Simulation summary

* PbPdTh (space group P6_3mc): r2SCAN ΔHf -0.7 eV per atom
* Mn2YAs2 (space group P-3m1): r2SCAN net spin moment 0.0 μB/atom
* BiMgO2Br (space group P4mm): optB86b-vdW density 5.96 g/cm3, signed distance to the hull of all other phases (positive above) 76 meV/atom
* LiAsO3 (space group C2/c): r2SCAN net spin moment 0.0 μB/atom
* CoCO3 (space group R-3c): r2SCAN+rVV10 ΔHf -1.4 eV per atom [experimental value: formation enthalpy = -745.82 kJ/mol (298 K, oxide melt solution calorimetry)]
* V4C3 (space group R-3m): r2SCAN volume per atom 10 Å³/atom
* Y2B3C5 (space group Amm2): PBE ΔHf -0.3 eV per atom
* ZrH2B2O4 (space group P-4m2): r2SCAN+D4 ΔHf -2.0 eV per atom
* RuLi2H8 (space group Cm): r2SCAN+rVV10 volume per atom 8 Å³/atom
* K3NbSe4 (space group P-421c): PBE ΔHf -1.1 eV per atom
* PbF2 (lead(II) fluoride) (space group P2_1/m): HSE06 calculated smallest direct gap 5.65 eV, density 7.34 g/cm3, signed distance to the hull of all other phases (positive above) 39 meV/atom [experimental value: PbF2 (cubic, Fm-3m): band gap = 5.0 eV; PbF2 (phase not stated): density = 8.2 g/cm³]
* Ta6ZrB4C5 (space group P-6m2): r2SCAN ΔHf -0.8 eV per atom
* berlinite-type boron phosphate: G0W0 with the Bethe-Salpeter equation (from r2SCAN) lowest G₀W₀-BSE excitation energy at Q = 0 10.12 eV, calculated Eb of the optical-gap exciton 1.06 eV
* Fe2RbO4 (space group P6_322): r2SCAN ΔHf -1.6 eV per atom
* Bi2Lu2O5Br2 (space group P-4m2): r2SCANh calculated energy gap 2.9 eV
* AgInW2O8 (silver indium tungstate) (space group P2/c): HSE06 volume per atom 13 Å³/atom [experimental value: volume = 12.95 Å³/atom (diffraction)]